Compound  Space group  Case  Theory  Remark  Result  expt.
C6H18Si2Po  C2/c  -  r2SCAN+D3(BJ)  -  harmonic mean of the directional hole effective masses 2.719 m₀  -
ordered Ga₀.₆Al₀.₄As  No. 119  +3% strain along [100], no Poisson relaxation  r2SCAN meta-GGA  -  ⟨d_NN⟩ 2.468 angstrom; shortest Al–X distance (X in the first shell) 2.465 angstrom; distance from Al to its farthest first-shell neighbor 2.493 angstrom  -
ZrICl  No. 1  atomic ordering with P1 symmetry  HSE06+D3  -  calculated E_g 0.91 eV  -
CuLi₄Br₅  No. 160  -  mTASK  -  conduction-band effective mass 0.48 m₀  -
C6H6INO  P21  at 1.5 GPa  DFT-LDA  -  harmonic mean of the directional hole effective masses 1.351 m₀  -
Al₃Ru  No. 194  under biaxial strain of +2% in the (112̄0) plane, other dimensions fixed  r2SCAN meta-GGA  doubtful  E(ε) − E(0) 12.48 meV/atom  -
Sb₂S₂Se  No. 71  -  PET-OMat-S (machine-learned potential)  -  lowest zone-centre optic mode frequency (negative when imaginary) -97.64 cm⁻¹  -
Ga5Al3P8  Amm2  -  optPBE-vdW  doubtful: it includes the strain energy of another functional's geometry  formation energy -0.54 eV atom⁻¹  -
AgCo₄Pd  No. 216  -  MS-B86bl  -  magnetic moment per atom 1.29 μ_B/atom  -
BiLi₂TlCl₆  No. 148  external pressure of 1 GPa  SevenNet-0 (machine-learned potential)  -  volume 28.3 Å3/atom  -
AuFeY₂  No. 123  (001) in-plane biaxial strain of +1.5%  DFT (PBEsol)  -  out-of-plane strain normal to (001) -1.512 %  -
C₄H₇I₂NS₂  No. 9  +2.4% uniaxial deformation along [010]  PET-MAD-S 1.6 (machine-learned potential)  -  volume 16.0 Å3/atom  unstrained C4H7I2NS2 (Cc): volume = 15.58 Å³/atom (293 K, diffraction)
C2H4S2  Pna21  +0.75% shear strain between [010] and [100]  B3LYP  doubtful: the cell may not be fully relaxed  calculated minimum direct band gap 3.669 eV  -
SrAg2GeS2Se2  P1  P1 order with 50% unlike pairs  HSE06 hybrid DFT  -  calculated E_g 1.11 eV  -
HfRh₁₀Ge₅  No. 6  -  DFT (PBEsol)  -  formation energy -0.61 eV atom⁻¹  -
FeCaOS  No. 36  with the lattice vectors of CaCoOS  r2SCAN meta-GGA  -  magnetic moment per atom 0.00 μ_B/atom  -